DFT results

* rutile SnO2 in P42/mnm, -0.8% uniaxial strain along [110]: DFT-PBEsol (remark: without LO-TO splitting) top zone-centre optical mode 742 1/cm [expt.: unstrained SnO2 (P42/mnm): highest zone-centre phonon = 781 cm⁻¹ (Raman)]
* Al₃BP₃As in Pmm2, -1% biaxial strain in the (001) plane: DFT-HSE06 computed smallest direct gap 1.505 eV